ScGaAl<sub>2</sub>S<sub>6</sub> (space group R3, no. 146) was studied in WC, where its calculated band gap E<sub>g</sub> equals 1.40 eV.
Within GGA-PBE, Mg<sub>2</sub>PCl (space group P3m1, no. 156) is found to have a second-order elastic constant C<sub>33</sub> of 98.13 GPa, a second-order elastic constant C<sub>44</sub> of 6.68 GPa, a Hill-averaged Poisson ratio of 0.363, a longitudinal acoustic velocity (polycrystalline average) of 5.614 km/s, a speed of sound (shear waves, polycrystal) of 2.603 km/s and an elastic-constant Debye temperature T<sub>D</sub> of 311.4 K.
Within RPBE, lithium iron nitride (space group Ibam, no. 72) (at 4 GPa) is found to have a net magnetic moment μ of 0.16 μB per atom.
NaLaZr<sub>2</sub>O<sub>6</sub> (space group P4/mmm, no. 123) (at 8 GPa) was studied in GGA-PBE, where its volume equals 13.5 Å3/atom.
Within GFN1-xTB (tight binding), α-Ga2O3 (space group R-3c) (-3% biaxial strain in the (0001) plane) is found to have a volume of 10.0 Å3/atom. Experiment gives unstrained Ga2O3 (C2/m) a volume of 10.44 Å³/atom (273 K, diffraction).
Sr<sub>2</sub>HfTiO<sub>6</sub> (space group P4/mmm, no. 123) (at 5 GPa) was studied in GGA-PBEsol, where its conduction-band effective mass equals 0.61 m₀.
Within rVV10, WMoO<sub>6</sub> (space group P2<sub>1</sub>/m, no. 11) (+2% biaxial strain in the (001) plane) is found to have a lattice parameter along the a axis of 3.952 Å, a b-axis length of 3.820 Å, a c of 13.80 Å, a density ρ of 5.991 g/cm³, a mean nearest-neighbour distance of 1.795 Å and a shortest bond length from Mo to its first coordination sphere of 1.693 Å.
hcp Re (space group P63/mmc) was studied in EAM (force field), where its lowest zone-centre optic mode frequency (negative when imaginary) equals 126.9 cm-1.
Within revPBE, In<sub>2</sub>NP (space group P-4m2, no. 115) is found to have a compression modulus of 75 GPa.
α-GeTe (space group R3m) was studied in GGA-PBE, where its lowest zone-centre optic mode frequency (negative when imaginary) equals 94.61 cm-1.
titanium orthosilicate (space group C2, no. 5) was studied in GGA-PBEsol, where its shortest bond length from Ti to its first coordination sphere equals 1.793 Å and its longest Ti bond length in the first coordination shell equals 1.822 Å.
SnSSe (space group P3m1, no. 156) (P3m1 order with 20% unlike pairs) was studied in PBE0, where its calculated band gap E<sub>g</sub> equals 1.83 eV. Measurements on SnSSe (alloy, P-3m1) find a band gap of 1.59 eV (nanostructure, diffuse reflectance).
1T-ferrous chloride (space group P-3m1, no. 164) (on the lattice of FeBr2) was studied in vdW-DF, where its net magnetic moment μ equals 1.33 μB per atom. Experiment gives unstrained FeCl2 (R-3m) a saturation moment per atom of 1.467 μB (single crystal, in a saturating field, 4.2 K, saturation magnetisation above the metamagnetic transition).
Si2CGe (space group Pmm2) was studied in PBEsol+SOC, where its calculated band gap E<sub>g</sub> equals 0.00 eV.
Within r2SCAN+rVV10, TaReS2Te2 (space group P3m1) (-0.75% biaxial strain in the (0001) plane) is found to have a density of states within about 0.2 eV of the Fermi energy of 0.824 states/eV per atom.
Within PBEsol+SOC, TiWN<sub>2</sub> (space group P-6m2, no. 187) (+1% biaxial strain in the (0001) plane) is found to have a calculated band gap E<sub>g</sub> of 0.00 eV.
PZT 50/50 (space group Pmm2, no. 25) (+2% uniaxial strain along [001]) was studied in PET-OMat-S (machine-learned potential), where its volume equals 14.5 Å3/atom.
Within r²SCAN, AgAlTe2 (space group I-42d) (-0.8% biaxial strain in the (001) plane) is found to have a calculated band gap E<sub>g</sub> of 1.57 eV. In experiments on unstrained AgAlTe2 (I-42d), the band gap is 2.27 eV.
Within GGA-PBE, PbGe<sub>5</sub> (space group C2/m, no. 12) is found to have a density of states within about 0.4 eV of the Fermi energy of 0.217 states/eV per atom.
MgZnF4 (space group P-421m) (+1% biaxial strain in the (001) plane) was studied in PBE+D3, where its calculated band gap E<sub>g</sub> equals 4.64 eV.
layered perovskite potassium tetrafluoronickelate(II) (+1.5% shear strain between [100] and [001]) was studied in mBJ, where its net magnetic moment μ equals 0.00 μB per atom.
Ta<sub>5</sub>V<sub>2</sub>Fe<sub>6</sub> (space group R-3m, no. 166) was studied in GGA-PBE, where its volume equals 14.0 Å3/atom.
Within GGA-PBEsol, InNbC<sub>2</sub> (space group P6<sub>3</sub>mc, no. 186) (+2.4% biaxial strain in the (11-20) plane, other dimensions held) (remark: doubtful) is found to have a conduction-band effective mass of 0.77 m₀.
Within SCAN, hafnium germanate (space group P-4m2, no. 115) (at 20 GPa) is found to have a volume of 9.5 Å3/atom. As measured, HfGeO4 (I41/a) at ambient pressure has a volume of 10.34 Å³/atom (diffraction).
Ba<sub>2</sub>Hg<sub>3</sub>Ni<sub>7</sub>O<sub>14</sub> (space group C2/m, no. 12) was studied in PBE+U, where its volume equals 13.2 Å3/atom.
Li<sub>4</sub>CoZnIn<sub>2</sub> (space group R3m, no. 160) (-1.6% biaxial strain in the (10-10) plane) was studied in WC, where its density of states within about 0.2 eV of the Fermi energy equals 0.444 states/eV per atom, its E<sub>strained</sub> − E<sub>unstrained</sub> equals 2.727 meV atom⁻¹ and its avg. in-plane stress (+ = tension) equals -1.944 GPa.
Within GGA-PBEsol, L10 NiAu (spins alternating (001) planes) (remark: doubtful: it includes the strain energy of another functional's geometry) is found to have a ΔE relative to the ferromagnetic (FM) start of 0.14 meV per Ni atom.
PbSrNb2O6 (space group P4/mmm) was studied in SevenNet-0 (machine-learned potential), where its Hill shear modulus equals 59.15 GPa, its Hill Young's modulus E<sub>H</sub> equals 158.9 GPa, its second-order elastic constant C<sub>11</sub> equals 308.9 GPa, its second-order elastic constant C<sub>12</sub> equals 100.8 GPa, its second-order elastic constant C<sub>13</sub> equals 98.25 GPa and its second-order elastic constant C<sub>33</sub> equals 309.8 GPa.
Zr<sub>2</sub>TiC<sub>3</sub> (space group P-3m1, no. 164) was studied in PW91, where its density of states within about 0.2 eV of the Fermi energy equals 0.153 states/eV per atom.
Within WC, CdMg<sub>3</sub>S<sub>4</sub> (space group P3m1, no. 156) is found to have a formation energy per atom of -1.24 eV per atom.
Within GGA-PBE, HgZnTe<sub>2</sub> (space group P-4m2, no. 115) is found to have a density ρ of 6.550 g/cm³, a mean nearest-neighbour distance of 2.741 Å, a lattice parameter along the a axis of 4.524 Å, a c of 6.456 Å and a mean distance between the mercury site and the 4 closest atoms of 2.862 Å.
Rb4CuPBr3 (space group P-6m2) (at 1 GPa) was studied in GGA-PBE, where its (V − V<sub>0</sub>)/V<sub>0</sub> equals -7.025 %.